DFT results

Task: estimate the DFT (LDA) result for lanthanum disulphide (C2/m).
Answer: volume per atom 24.3 A^3/atom
In the lab, LaS2 (Pnma) shows a volume of 22.93 Å³/atom (diffraction).

Task: estimate the PET-OMat-S (machine-learned potential) result for La2Al2SeS3 (Pm).
Answer: volume per atom 22.4 A^3/atom

Task: estimate the DFT-r2SCAN result for RbHgP (P4/nmm).
Answer: volume per atom 28.3 A^3/atom

Q: What does EAM (force field) give for CoNiAgCu (Pmm2)?
A: The volume per atom is 13.1 A^3/atom.

Q: What does HSE06+D3(BJ) give for CB4Cl6O (R3m) (P = 4.5 GPa)?
A: The volume per atom is 17.2 A^3/atom.
Experiment gives CB4Cl6O (R3m) at ambient pressure a volume of 22.69 Å³/atom (292 K, diffraction).

Q: What does r2SCAN+D4 give for CsCaP (P4/nmm) (-1% biaxial strain in the (001) plane)?
A: The volume per atom is 34.2 A^3/atom.

Q: What does r2SCAN+D3(BJ)-ATM give for CsAuF4 (Immm)?
A: The volume per atom is 18.5 A^3/atom.

Q: What does SCAN give for BaHfIrAl (F-43m)?
A: The volume per atom is 19.9 A^3/atom.

Task: estimate the DFT-PBEsol result for Al4PtNi (P2/m).
Answer: volume per atom 14.1 A^3/atom

Q: What does OFR2 give for Zr2Ti2CN (Cmmm)?
A: The volume per atom is 14.4 A^3/atom.

Q: What does vdW-DF-cx give for Rb2HfCl2I4 (C2/m) (-1% [100] uniaxial strain)?
A: The volume per atom is 36.8 A^3/atom.

Q: What does SCAN give for ScAsO3 (R3m)?
A: The volume per atom is 14.5 A^3/atom.

Task: estimate the DFT-r2SCAN result for Ag2POF5 (Imm2).
Answer: volume per atom 15.9 A^3/atom

Task: estimate the PET-OMAD-S (machine-learned potential) result for GaB2NAs2 (P3m1).
Answer: volume per atom 13.0 A^3/atom

Q: What does PET-MAD-S 1.6 (machine-learned potential) give for BaW2O6 (C2/m)?
A: The volume per atom is 15.2 A^3/atom.

Task: estimate the PET-MAD-S 1.6 (machine-learned potential) result for HfIrCu (Cmcm) (-0.75% biaxial strain in the (010) plane).
Answer: volume per atom 15.9 A^3/atom